DFT results

We ran PBE+D3(BJ) on Sb2Se2Te (R3m) and found that its volume per atom is 27.8 Å3/atom. Measurements on it find a volume of 28.79 Å³/atom (diffraction).
We ran GFN1-xTB (tight binding) on In2AlP3 (I-4m2) and found that its elastic stiffness c44 is 35.67 GPa.
When Ge2SbScTe5 (P3m1) is calculated with rev-vdW-DF2, the density is 6.018 g/cm³, the mean nearest-neighbor separation is 2.932 Å, the a-axis length is 4.215 Å, the unit-cell edge length c is 17.04 Å and the average Sc-site bond length (6 nearest neighbors) is 2.951 Å.
We ran r2SCAN+rVV10 on beta-O7Si2Y2 (C2/m) and found that its incompressibility is 149 GPa. As measured, O7Si2Y2 (γ, P21/c) has a bulk modulus of 112 GPa (ceramic).
When AlB7N6P2 (Cm) (at 3 GPa) is calculated with PBE0@PBE, the computed minimum direct band gap is 2.401 eV.
When Ga4Se3S (Cm) is calculated with PBEsol+D3 (remark: doubtful: it includes the strain energy of another functional's geometry), the formation enthalpy is -0.60 eV/atom.
When ZnPb3 (P63/mmc) is calculated with DFT (LDA), the formation enthalpy is 0.19 eV/atom.
We ran RPBE on Cd2NF (R-3m) (+1% uniaxial strain along [0001]) and found that its DOS near E_F (about ±0.2 eV) is 0.130 states/eV per atom, its E_strain is 0.311 meV/atom and its stress along the uniaxial loading direction (positive for tension) is 0.733 GPa.
When Ge2O8SiSn (C2/m) (-0.5% biaxial strain in the (001) plane) is calculated with MACE-MPA-0 (machine-learned potential), the volume per atom is 9.9 Å3/atom.
When CdGe4Ni3Se8 (Pm) is calculated with PW91, the DOS near E_F (about ±0.4 eV) is 0.579 states/eV per atom.
We ran MACE-MPA-0 (machine-learned potential) on alpha-CW2 (P-3m1) (+0.8% biaxial strain in the (0001) plane) and found that its volume per atom is 12.7 Å3/atom.
When Hg4S2SeTe (P1) (P1 order with 58% unlike pairs) is calculated with DFT (PBEsol), the volume per atom is 28.5 Å3/atom.
When Al3AsSb2 (I-4m2) is calculated with DFT (LDA), the density is 4.158 g/cm³, the mean nearest-neighbor separation is 2.564 Å, the a-axis length is 4.224 Å, the unit-cell edge length c is 17.88 Å and the average Al-site bond length (4 nearest neighbors) is 2.586 Å.
When BiBrO (Pnma) (+2.25% biaxial strain in the (001) plane, other dimensions held) is calculated with r2SCAN+D4, the direction-averaged hole mass m_h (harmonic mean) is 1.183 m₀.
We ran DFT (PBE) on zirconium tin sulfide (ZrSn3S8) (R-3m) (+1.6% uniaxial strain along [0001]) and found that its electron band mass is 0.49 m₀.
When aluminum nitride (AlN) (+2% uniaxial strain along [0001]) is calculated with DFT (PBEsol), the computed band gap E_g is 4.08 eV. Experiment gives unstrained AlN (2H, P63mc) a band gap of 6.2 eV (300 K).
When Gd3Au4Zn7 (Immm) is calculated with PBE+U, the volume per atom is 19.3 Å3/atom.
When an ultrathin sheet of Hf2Se3Te3Ti (+1.5% biaxial strain in its plane) is calculated with DFT (PBE), the work function is 4.98 eV.
We ran HSE06@PBE on P2S6Zr (Fdd2) (+2.4% biaxial strain in the (100) plane, other dimensions held) and found that its computed minimum direct band gap is 3.208 eV.
We ran DFT (LDA) on OPbS (P4/nmm) and found that its lowest optical phonon frequency at Γ (imaginary shown as negative) is -154.6 cm⁻¹.
When CGeSiSn (Pmm2) is calculated with rSCAN, the DOS near E_F (about ±0.2 eV) is 0.242 states/eV per atom and the average band velocity magnitude at E_F is 8.905 10⁵ m/s.
We ran PBE+U on Na3V2NiO6 (P-1) and found that its formation enthalpy is -2.10 eV/atom.
We ran DFT (PBEsol) on indium gallium phosphide (In5GaP6) (P31m) and found that its volume per atom is 24.4 Å3/atom.
We ran DFT (PBEsol) on lutetium iodide (LuI2) (Fm-3m) and found that its DOS near E_F (about ±0.2 eV) is 0.769 states/eV per atom, its average band velocity magnitude at E_F is 4.340 10⁵ m/s, its orientationally averaged unscreened plasma frequency is 3.858 eV and its direction-averaged ρλ is 17.03 10⁻¹⁶ Ω m².
When OsSe2 (Pnnm) is calculated with DFT (PBE), the volume per atom is 18.8 Å3/atom. Experiment gives OsSe2 (Pa-3) a volume of 17.52 Å³/atom (diffraction).
When alpha-Ti is calculated with DFT (PBE), the lowest optical phonon frequency at Γ (imaginary shown as negative) is 133.4 cm⁻¹.
When Ga2PSb (Pmm2) is calculated with SevenNet-0 (machine-learned potential), the ΔE relative to the P-4m2 ordered structure (33% unlike pairs) is 1.009 meV/atom.
We ran DFT (PBEsol) on the Co-Cu-Al compound CoCuAl6 (P-6m2) and found that its computed band gap E_g is 0.00 eV.
We ran DFT (PBEsol) on indium chloride (InCl) (Cmcm) and found that its volume per atom is 27.6 Å3/atom. As measured, InCl (P213) has a volume of 29.56 Å³/atom (diffraction).
We ran DFT (PBEsol) on europium telluride (EuTe) (Fm-3m) (+2% uniaxial strain along [111], other dimensions held) and found that its net magnetization is 3.49 μB per atom.
When BaCCoO2 (P4/mmm) is calculated with CHGNet 0.3.0 (machine-learned potential) (remark: without LO-TO splitting), the maximum zone-center phonon frequency (no LO-TO splitting) is 403 cm⁻¹.
When O8ScSi2Ta (I-4m2) (-2% uniaxial strain along [001]) is calculated with DFT (PBE), the direction-averaged hole mass m_h (harmonic mean) is 2.231 m₀, the E_strain is 5.135 meV/atom and the stress along the uniaxial loading direction (positive for tension) is -7.843 GPa.